Calculated properties

Q: What does MACE-MPA-0 (machine-learned potential) give for CaTiGe$_2$O$_7$ (C2) (+1% biaxial strain in the (001) plane, other dimensions held)?
A: The elastic strain energy is 2.139 meV per atom and the average in-plane stress (tensile positive) is 2.637 GPa.

Task: estimate the PBEsol result for ZnInAsSe (R3m) (+4.5% biaxial strain in the (0001) plane).
Answer: median optical excitation energy 2.849 eV, elastic strain energy 33.59 meV per atom and average in-plane stress (tensile positive) 4.454 GPa

Task: estimate the LDA+U result for Mg$_2$ZnSe$_2$Te (I$\bar{4}$m2).
Answer: volume per atom 26.1 Å3/atom

Task: estimate the HISS result for CrMoPt$_6$ (P$\bar{6}$m2).
Answer: calculated band gap 0.00 eV

Q: What does MACE-MPA-0 (machine-learned potential) give for Pb$_3$As$_2$O$_8$ (C2/m) (remark: doubtful: it includes the strain energy of another functional's geometry)?
A: The E$_f$ is -1.43 eV/atom.
Experiment gives Pb3As2O8 (P21/c) a formation enthalpy of -1780.2 kJ/mol (298 K).

Q: What does r²SCAN give for Ba2In5Al3 (P-4m2) (at 2 GPa)?
A: The a-axis length is 4.770 Å, the c lattice constant is 11.62 Å, the density is 5.838 g/cc, the mean nearest-neighbour distance is 2.943 Å, the smallest first-neighbour distance of aluminum is 2.695 Å and the d$_{max}$ from Al to its first coordination shell is 2.768 Å.

Task: estimate the PBEsol result for Ca$_3$Ag$_2$Sn (P4/mmm).
Answer: average DOS within approximately ±0.2 eV of the Fermi level 0.521 states/eV per atom, VRH Young's modulus 60.72 GPa, elastic constant C$_{13}$ 36.04 GPa and elastic constant C$_{44}$ 33.97 GPa

Task: estimate the PET-OMat-S (machine-learned potential) result for Ti$_2$MoCu (Fm$\bar{3}$m) (remark: without LO-TO splitting).
Answer: maximum zone-center phonon frequency (no LO-TO splitting) 236 cm⁻¹

Q: What does rev-vdW-DF2 give for LuHBrI (P$\bar{3}$m1) (P-3m1 order with 25% unlike pairs)?
A: The E$_f$ is -1.50 eV/atom.

Q: What does HSE06+D3 give for beta-InSe (P63/mmc) (at 2 GPa)?
A: The calculated E$_g$^dir is 1.276 eV.
In the lab, InSe (P63/mmc) shows a band gap of 1.34 eV (as the energy of the lowest free exciton, at 17 K, by optical absorption, on a single crystal).

Q: What does PBEsol+DMFT give for Co$_4$AuSn$_5$ (P4/mmm)?
A: The largest local d moment surviving at long times in the paramagnet is 0.390 μB, the largest instantaneous d-shell magnetic moment is 1.403 μB and the QP mass enhancement is 1.619.

Task: estimate the PET-MAD-S 1.6 (machine-learned potential) result for Ag3Al5 (Pmmm).
Answer: E$_f$ 0.01 eV/atom